## Pd4CsTeSe [Amm2]
DFT-r2SCAN results
V/N: 23.9 Å3/atom

## SnNi2 [P4/nmm]
DFT-r2SCAN results
V/N: 14.2 Å3/atom

## Bi8Ni3CoMn16 [P422]
DFT-r2SCAN results
V/N: 19.2 Å3/atom

## Li2CuAlSiS5 [P1]
DFT-HSE06 results
V/N: 19.0 Å3/atom

## gamma-calcium metaphosphate
DFT-r2SCAN results
V/N: 13.1 Å3/atom
observed: volume 13.07 Å³/atom (296 K, diffraction)

## Cu24BiAs7SeS31 [Cm]
r²SCANh results
V/N: 18.4 Å3/atom

## CsC8Te [Pmmm]
r²SCAN+rVV10 results
V/N: 24.1 Å3/atom

## Li3NbSe4 [Pmn21]
r²SCAN+rVV10 results
V/N: 24.9 Å3/atom

## cesium cyanate [Ima2]
DFT-r2SCAN results
V/N: 21.3 Å3/atom

## ThOsAl2 [Cmcm], no spin
DFT-r2SCAN results
V/N: 19.8 Å3/atom

## MnAs2O6 [P6_3/mcm]
DFT-r2SCAN results
V/N: 10.6 Å3/atom

## Ag2MgGeSe4 [I-4]
HSEsol results
V/N: 25.1 Å3/atom

## TaCoNiTe2 [Pnma]
r²SCAN+rVV10 results
V/N: 19.7 Å3/atom

## GaZn3Mg12Se16 [R3m]
HSEsol results
V/N: 25.1 Å3/atom

## lithium hafnium chloride [P-31m]
HSE06+D3 results
V/N: 20.6 Å3/atom

## Hf4Mg3SrO12 [R3]
DFT-r2SCAN results
V/N: 12.1 Å3/atom

## RuCuCa2O6 [P2_1/c]
DFT-r2SCAN results
V/N: 11.1 Å3/atom

## Ta3Zr2C3N [P3m1]
DFT-r2SCAN results
V/N: 12.7 Å3/atom

## ZrThO4 [C2/c]
DFT-r2SCAN results
V/N: 13.6 Å3/atom

## Mg2ThS4 [Pnma]
DFT-r2SCAN results
V/N: 20.6 Å3/atom

## Hf2LaN3 [P-3m1]
DFT-PBEsol results
V/N: 13.1 Å3/atom

## Bi5Te6 [Cm]
r²SCAN+rVV10 results
V/N: 40.3 Å3/atom

## AgSmSrBaO5 [Pmc2_1]
DFT-r2SCAN results
V/N: 15.3 Å3/atom

## Ca3Zn3Sb4 [I-43d]
DFT-r2SCAN results
V/N: 24.6 Å3/atom

## AlCsSi3As4 [P2]
DFT-r2SCAN results
V/N: 28.6 Å3/atom

## Zr2Hf2RbN5 [R-3m]
r²SCAN+rVV10 results
V/N: 13.4 Å3/atom

## GaSiTe [R-3m]
r²SCAN+rVV10 results
V/N: 26.6 Å3/atom

## MgTi36InSi16N18 [P-6m2]
DFT-r2SCAN results
V/N: 12.4 Å3/atom

## Zr4Pt13Au3 [C2/m]
DFT-r2SCAN results
V/N: 16.4 Å3/atom

## BeZn2Se3 [Cc]
DFT-r2SCAN results
V/N: 20.7 Å3/atom

## copper(II) selenide [P-3m1], treated as non-magnetic
DFT-r2SCAN results
V/N: 19.7 Å3/atom
observed: CuSe (P63/mmc): volume 19.31 Å³/atom (diffraction)

## Nb3Ta4Te14 [Ama2]
r²SCAN+rVV10 results
V/N: 28.9 Å3/atom